Q: What does r2SCAN+rVV10 give for ilmenite FeTiO3 in R-3?
A: The energy of formation is -2.59 eV per atom.
In the lab, FeTiO3 (R-3) shows a formation enthalpy of -1237.6 kJ/mol (trigonal, 298 K).

Q: What does r2SCAN+D3 give for orthorhombic zinc monoantimonide?
A: The computed band gap is 0.36 eV.
In experiments on it, the band gap is 0.53 eV (orthorhombic Pbca).

Task: estimate the PBE result for pentavanadium trisilicide (V5Si3) in I4/mcm.
Answer: volume 13.1 Å³ per atom
In the lab, V5Si3 (I4/mcm) shows a volume of 13.21 Å³/atom (diffraction).

Q: What does rev-vdW-DF2 give for B19 TiPd in Pmma?
A: The spin moment of Ti is 0.00 μB.

Q: What does r2SCAN+D3 give for Mg48Si34O85(OH)62 in Pm?
A: The volume is 9.8 Å³ per atom.

Task: estimate the OFR2 result for skutterudite cobalt triantimonide.
Answer: computed band gap 0.37 eV
When CoSb3 (Im-3) is measured, the band gap is 0.04 eV (skutterudite, p-type, low-temperature quantum oscillations, Shubnikov-de Haas).

Task: estimate the r2SCAN+D3 result for URu2Si2 in I4/mmm.
Answer: net moment 0.46 μB per atom

Task: estimate the LDA result for perovskite KTO (remark: the highest polar mode's).
Answer: TO phonon at Γ 553 cm⁻¹

Q: What does vdW-DF2 give for cubic Laves phase LaRh2?
A: The energy of formation is -0.76 eV per atom.

Q: What does MS2 give for orthorhombic iodine?
A: The lattice constant a is 7.941 Å, the lattice constant b is 4.560 Å and the lattice constant c is 9.906 Å.
Experiment gives it a = 7.27, b = 4.79, c = 9.793 Å (diffraction, on the paper's own axes).

Task: estimate the r2SCAN0 result for cerium nitride (CeN) in Fm-3m.
Answer: spin moment of Ce 0.95 μB

Q: What does B3LYP give for Ba2BiFeS5 in Pnma?
A: The computed band gap is 2.70 eV.
In the lab, it shows a band gap of 1.28 eV (orthorhombic Pnma, powder, UV-vis-NIR absorption).

Q: What does PBE0 give for Li2In2GeSe6 in Cc (r2SCAN+rVV10 optimized structure)?
A: The computed band gap is 2.83 eV.
Experimentally, it has a band gap of 2.3 eV.

Q: What does r2SCAN0 give for antifluorite potassium telluride (r2SCAN+rVV10 optimized structure)?
A: The computed band gap is 3.84 eV.

Task: estimate the LDA result for baddeleyite (zirconium dioxide).
Answer: isotropic shear modulus 95.8 GPa, isotropic Young's modulus 245 GPa, isotropic Poisson's ratio 0.278, elastic constant C11 311 GPa, elastic constant C12 179 GPa and elastic constant C13 88.7 GPa
In the lab, ZrO2 (P21/c) shows a shear modulus of 96 GPa (monoclinic, polycrystal, 298 K), a Young's modulus of 250 GPa (monoclinic) and a Poisson's ratio of 0.3 (monoclinic, ceramic).

Task: estimate the revTPSS result for manganese germanium diphosphide chalcopyrite.
Answer: computed band gap 0.69 eV